Compound  Symmetry  System  experiment  Theory  Remark  V/N [A^3/atom]
rhombohedral AgScSe$_2$  R$\bar{3}$m  -  -  DFT (PBE)  -  22
1T-HfS2  P-3m1  -  -  PBE+D3(BJ)  -  22
tetragonal PbTiO$_2$S  P4/mmm  -  -  DFT-LDA  -  15
orthorhombic MoAg  Cmmm  -  -  vdW-DF2  doubtful: it relaxed to a cell whose proportions differ from the given one's by over 8%  18
hexagonal HfMoS$_4$  P$\bar{6}$m2  -0.5% biaxial strain in the (0001) plane  -  PBE+D3(BJ)  -  19
Cr2PBr2I  Pmm2  -  -  rev-vdW-DF2  -  24
cubic ZnSc$_2$O$_4$  Fd$\bar{3}$m  -2% biaxial strain in the (001) plane  -  r2SCAN+D3(BJ)  -  12
hexagonal VCoSn  P$\bar{6}$2c  -  -  DFT (PBE)  -  15
trigonal MnFe$_5$  P$\bar{3}$m1  -  -  MACE-MPA-0 (machine-learned potential)  -  12
trigonal WMoSe$_4$  P$\bar{3}$m1  +3% biaxial strain in the (0001) plane  -  GFN1-xTB (tight binding)  -  20
tetragonal SrSnF$_4$  P4/nmm  -  -  rev-vdW-DF2  -  16
hexagonal AuMg  P6$_3$/mmc  -  AuMg (Pm-3m): volume = 17.48 Å³/atom (diffraction)  PET-MAD-S 1.6 (machine-learned potential)  -  21
monoclinic PdNi$_3$Sn$_2$Si$_2$  Pm  -0.5% biaxial strain in the (001) plane  -  WC  -  15
monoclinic TiSiO$_4$ (titanium orthosilicate)  C2  -1% biaxial strain in the (010) plane  -  rigid-ion Morse (force field)  -  14
orthorhombic LiLaCdAs$_2$  Pmmm  at 5 GPa  -  DFT (PBEsol)  -  20
rhombohedral CSi$_4$  R3m  -  -  DFT (PBEsol)  -  16